Simulation summary

DFT-PBEsol run on hexagonal C4Ga4Si (P63mc, no. 186), +1.5% biaxial strain in the (0001) plane finished: volume = 12.1 Å³/atom
DFT-r2SCAN run on orthorhombic La2O6W (Pmn21, no. 31), -2.25% biaxial strain in the (001) plane (remark: without LO-TO splitting) finished: highest zone-center phonon = 897 cm-1
PET-OMat-S (machine-learned potential) run on monoclinic AgCu4Rh3 (P2/m, no. 10) finished: formation energy = 0.10 eV/atom
SevenNet-0+D3(BJ) (machine-learned potential) run on orthorhombic Ca2Cl3Cs2FH2 (Cmme, no. 67) finished: transverse speed of sound in a polycrystal = 2.304 km/s, elastic Debye temperature = 259.8 K
DD-r²SCANH run on triclinic C14H16Cl2N2O6 (P-1, no. 2), +1.2% biaxial strain in the (100) plane finished: calculated smallest direct gap = 4.168 eV
DFT-r2SCAN run on YRu2NiGa4 (R-3m) finished: density of states within about 0.2 eV of the Fermi level = 0.495 states/eV per atom, shear modulus (Hill average) = 56.78 GPa, Young's modulus (Hill average) = 148.7 GPa, elastic constant C11 = 251.2 GPa, elastic constant C12 = 113.3 GPa, elastic constant C13 = 81.45 GPa
B1WC run on tetragonal AgAuS4SiZn (I-4, no. 82), +2% biaxial strain in the (001) plane, other dimensions held finished: calculated band gap = 1.71 eV
DFT-PBEsol run on orthorhombic AuInSr (Pnma, no. 62) finished: formation energy = -0.67 eV/atom
v2-sregTM run on CrFePt6 (P4/mmm), +1.6% biaxial strain in the (110) plane, other dimensions held finished: calculated band gap = 0.00 eV
MACE-MPA-0 (machine-learned potential) run on MnTe (F-43m) (remark: not the ground state) finished: volume = 33.1 Å³/atom [experiment: MnTe (P63/mmc): volume = 25.20 Å³/atom (diffraction)]
WC run on trigonal GeIO6Sc (P312, no. 149) (remark: doubtful: it relaxed to a cell whose proportions differ from the given one's by over 8%) finished: hole mass (harmonic mean over directions) = 1.155 m_e
DFT-PBEsol run on trirutile lithium hexafluorotitanate, +0.8% biaxial strain in the (100) plane finished: volume = 10.7 Å³/atom [experiment: unstrained Li2TiF6 (P42/mnm): volume = 10.64 Å³/atom (diffraction)]
SevenNet-l3i5 (machine-learned potential) run on VRhTe (F-43m) finished: longitudinal speed of sound in a polycrystal = 3.757 km/s, transverse speed of sound in a polycrystal = 1.450 km/s, elastic Debye temperature = 181.2 K
DFT (LDA) run on tetragonal Al3Co4W (I4/mmm, no. 139) finished: magnetic moment = 0.28 μB/atom
DFT-r2SCAN run on orthorhombic Cu4FeRu (Pmmm, no. 47) finished: density of states within about 0.2 eV of the Fermi level = 0.732 states/eV per atom, spin polarisation near the Fermi level = -33.54 %, largest spin moment on one atom = 3.005 μB
GW (G₀W₀@HSE06) run on monoclinic Bi2O7Si2 (C2/m, no. 12), +1% biaxial strain in the (001) plane, other dimensions held finished: calculated band gap = 4.12 eV
DFT-HSE06 run on orthorhombic NiPdTa (Pmmn, no. 59) (remark: doubtful: it includes the strain energy of another functional's geometry) finished: formation energy = -0.44 eV/atom
DFT (LDA) run on rhombohedral Co2Fe2Ga (R-3m, no. 166) finished: lowest optical phonon at the zone centre (negative if imaginary) = 200.8 cm⁻¹
DFT-r2SCAN run on monoclinic Ge2N8Si3Sn (Cc, no. 9) finished: calculated smallest direct gap = 3.350 eV
DFT-r2SCAN run on monoclinic Hf2Si4TiZr (Pm, no. 6), -3% uniaxial strain along [100] finished: volume = 16.3 Å³/atom
PBEsol+D3(BJ) run on chalcopyrite silver gallium selenide, +0.75% shear strain between [110] and [001] finished: calculated smallest direct gap = 0.280 eV [experiment: unstrained AgGaSe2 (I-42d): band gap = 1.76 eV (single crystal, 295 K, optical absorption edge)]
DFT-HSE06 run on monoclinic Ba2Cl2O2Zn (C2/m, no. 12) finished: density = 4.468 g/cm³, mean distance to the nearest neighbour = 2.419 Å, lattice constant b = 4.167 Å, lattice constant c = 7.873 Å, β of the conventional cell = 120.8 °
DFT-r2SCAN run on La2NiO4 (I4/mmm) finished: lattice constant a = 3.885 Å, lattice constant c = 12.49 Å, density = 7.059 g/cm³, mean distance to the nearest neighbour = 2.130 Å, shortest distance from O to its first shell of neighbours = 1.942 Å, longest distance from O to its first shell of neighbours = 2.328 Å [experiment: a = 3.869, c = 12.646 Å (Ruddlesden-Popper type); La2NiO4 (Fmmm): density = 7.02 g/cm³ (powder, 298 K, from literature cell parameters, X-ray density)]
DFT-PBEsol run on tetragonal Co5Pd (P4/mmm, no. 123), +1.5% biaxial strain in the (110) plane finished: density of states within about 0.2 eV of the Fermi level = 1.141 states/eV per atom, spin polarisation near the Fermi level = -73.23 %, largest spin moment on one atom = 1.710 μB, mean in-plane stress, positive in tension = 3.773 GPa